## FeMn2LiO4 (Pmn21)
DFT (r2SCAN) results
largest atomic magnetic moment: 3.84 μB
μ_0M_s: 0.61 T
energy gain of the FM state over the most stable alternative spin configuration: -325 meV per magnetic atom

## Cs2FeO(PO4) (P21/m)
r²SCAN+U results
largest atomic magnetic moment: 3.71 μB
μ_0M_s: 0.00 T
energy gain of the FM state over the most stable alternative spin configuration: -214 meV per magnetic atom

## CrIn2CsCl6 (Cm)
r²SCAN+U results
largest atomic magnetic moment: 2.86 μB
μ_0M_s: 0.00 T
energy gain of the FM state over the most stable alternative spin configuration: -16 meV per magnetic atom

## AlNi4Mn3 (P4/mmm)
DFT (r2SCAN) results
largest atomic magnetic moment: 3.78 μB
μ_0M_s: 1.71 T
magnitude of the spin polarisation of the Fermi-level density of states: 21 %
energy gain of the FM state over the most stable alternative spin configuration: 44 meV per magnetic atom

## CoRb3Cl5 (I4/mcm)
r²SCAN+U results
remark: the magnetic order is undecided
largest atomic magnetic moment: 2.58 μB
μ_0M_s: 0.13 T
energy gain of the FM state over the most stable alternative spin configuration: 0.0 meV per magnetic atom

## VRbHSe (P4/mmm)
r²SCAN+rVV10 results
largest atomic magnetic moment: 1.66 μB
μ_0M_s: 0.00 T
energy gain of the FM state over the most stable alternative spin configuration: -438.4 meV per magnetic atom

## PtSbF8 (P-1)
DFT (r2SCAN) results
remark: the magnetic order is undecided
largest atomic magnetic moment: 0.45 μB
μ_0M_s: 0.08 T
energy gain of the FM state over the most stable alternative spin configuration: 0.0 meV per magnetic atom

## TlRu2Pu3 (P4/mmm)
DFT-PBE results
largest atomic magnetic moment: 5.47 μB
μ_0M_s: 0.77 T
magnitude of the spin polarisation of the Fermi-level density of states: 58 %
energy gain of the FM state over the most stable alternative spin configuration: -6 meV per magnetic atom

## BeMnAl2O6 (P-1)
r²SCAN+U results
largest atomic magnetic moment: 2.62 μB
μ_0M_s: 0.00 T
energy gain of the FM state over the most stable alternative spin configuration: -3 meV per magnetic atom

## AlFeLa2O6 (R-3)
r²SCAN+U results
largest atomic magnetic moment: 4.00 μB
μ_0M_s: 0.00 T
energy gain of the FM state over the most stable alternative spin configuration: -12 meV per magnetic atom

## Zr2VGe3Sb3 (P4/nmm)
DFT (r2SCAN) results
largest atomic magnetic moment: 0.42 μB
μ_0M_s: 0.00 T
magnitude of the spin polarisation of the Fermi-level density of states: 0.0 %
energy gain of the FM state over the most stable alternative spin configuration: 0.0 meV per magnetic atom

## FeCoF6 (P2/c)
r²SCAN+U results
largest atomic magnetic moment: 4.07 μB
μ_0M_s: 0.00 T
energy gain of the FM state over the most stable alternative spin configuration: -155 meV per magnetic atom

## RhRuCa (Cmcm)
DFT (r2SCAN) results
largest atomic magnetic moment: 0.25 μB
μ_0M_s: 0.08 T
magnitude of the spin polarisation of the Fermi-level density of states: 10 %
energy gain of the FM state over the most stable alternative spin configuration: 2 meV per magnetic atom

## Ta2CeO6 (P-1)
DFT-PBE results
largest atomic magnetic moment: 0.93 μB
μ_0M_s: 0.09 T
energy gain of the FM state over the most stable alternative spin configuration: 0.0 meV per magnetic atom

## NaCo2Se2 (I4/mmm)
DFT (r2SCAN) results
largest atomic magnetic moment: 2.19 μB
μ_0M_s: 0.00 T
magnitude of the spin polarisation of the Fermi-level density of states: 0.0 %
energy gain of the FM state over the most stable alternative spin configuration: -7.5 meV per magnetic atom

## Cs3Ag3F13 (P1)
DFT (r2SCAN) results
largest atomic magnetic moment: 0.39 μB
μ_0M_s: 0.00 T
energy gain of the FM state over the most stable alternative spin configuration: -1 meV per magnetic atom

## Pt4Mn3CaO12 (Im-3)
DFT (r2SCAN) results
remark: the magnetic order is undecided
largest atomic magnetic moment: 3.46 μB
μ_0M_s: 0.78 T
magnitude of the spin polarisation of the Fermi-level density of states: 80 %
energy gain of the FM state over the most stable alternative spin configuration: 1 meV per magnetic atom

## Mn2Cs2PN (P4mm)
DFT (r2SCAN) results
largest atomic magnetic moment: 3.24 μB
μ_0M_s: 0.00 T
magnitude of the spin polarisation of the Fermi-level density of states: 0.0 %
energy gain of the FM state over the most stable alternative spin configuration: -491 meV per magnetic atom

## VRbF3 (P63/mmc)
r²SCAN+U results
largest atomic magnetic moment: 2.20 μB
μ_0M_s: 0.00 T
energy gain of the FM state over the most stable alternative spin configuration: -131.9 meV per magnetic atom

## MnCuO3 (Im-3)
DFT (r2SCAN) results
largest atomic magnetic moment: 4.53 μB
μ_0M_s: 0.00 T
magnitude of the spin polarisation of the Fermi-level density of states: 0.0 %
energy gain of the FM state over the most stable alternative spin configuration: -59 meV per magnetic atom

## MnOBr (R-3)
DFT-PBE results
largest atomic magnetic moment: 3.07 μB
μ_0M_s: 0.00 T
energy gain of the FM state over the most stable alternative spin configuration: -81.6 meV per magnetic atom

## Fe4MnCrAs2 (P4/nmm)
DFT (r2SCAN) results
remark: the magnetic order is undecided
largest atomic magnetic moment: 3.78 μB
μ_0M_s: 0.69 T
magnitude of the spin polarisation of the Fermi-level density of states: 55 %
energy gain of the FM state over the most stable alternative spin configuration: -70 meV per magnetic atom

## InTm2 (I4/mcm)
DFT (r2SCAN) results
remark: 4f moments left out
largest atomic magnetic moment: 0.19 μB
μ_0M_s: 0.13 T
magnitude of the spin polarisation of the Fermi-level density of states: 7 %
energy gain of the FM state over the most stable alternative spin configuration: 29 meV per magnetic atom

## AlNiCs3O5 (Cmcm)
r²SCAN+U results
largest atomic magnetic moment: 1.93 μB
μ_0M_s: 0.00 T
energy gain of the FM state over the most stable alternative spin configuration: -6 meV per magnetic atom

## V2Nb2O7F5 (P1)
r²SCAN+rVV10 results
largest atomic magnetic moment: 0.68 μB
μ_0M_s: 0.00 T
energy gain of the FM state over the most stable alternative spin configuration: -1.1 meV per magnetic atom

## CuInCr4S8 (F-43m)
DFT (r2SCAN) results
largest atomic magnetic moment: 2.74 μB
μ_0M_s: 0.00 T
energy gain of the FM state over the most stable alternative spin configuration: -4 meV per magnetic atom
observed: ordered moment = 2.54 μB (A-site ordered spinel (breathing pyrochlore), for Cr, 2 K, powder neutron diffraction)

## ZnFe2N (P63/mmc)
DFT-PBE results
largest atomic magnetic moment: 1.18 μB
μ_0M_s: 0.00 T
magnitude of the spin polarisation of the Fermi-level density of states: 0.0 %
energy gain of the FM state over the most stable alternative spin configuration: -37 meV per magnetic atom

## Ga2ZnMn4Ti (I41/amd)
DFT-PBEsol results
largest atomic magnetic moment: 2.00 μB
μ_0M_s: 0.86 T
magnitude of the spin polarisation of the Fermi-level density of states: 69 %
energy gain of the FM state over the most stable alternative spin configuration: 68 meV per magnetic atom

## Na2MnGeO4 (Pc)
r²SCAN+rVV10 results
largest atomic magnetic moment: 3.96 μB
μ_0M_s: 0.00 T
energy gain of the FM state over the most stable alternative spin configuration: -2 meV per magnetic atom

## EuPS3 (P21/c)
DFT (r2SCAN) results
largest atomic magnetic moment: 6.86 μB
μ_0M_s: 0.70 T
energy gain of the FM state over the most stable alternative spin configuration: 1 meV per magnetic atom

## ReRuCl6 (R3)
r²SCAN+rVV10 results
largest atomic magnetic moment: 1.72 μB
μ_0M_s: 0.00 T
energy gain of the FM state over the most stable alternative spin configuration: -2 meV per magnetic atom

## MnBeO2 (Pna21)
hybrid DFT (HSE06) results
largest atomic magnetic moment: 4.00 μB
μ_0M_s: 0.00 T
energy gain of the FM state over the most stable alternative spin configuration: -169 meV per magnetic atom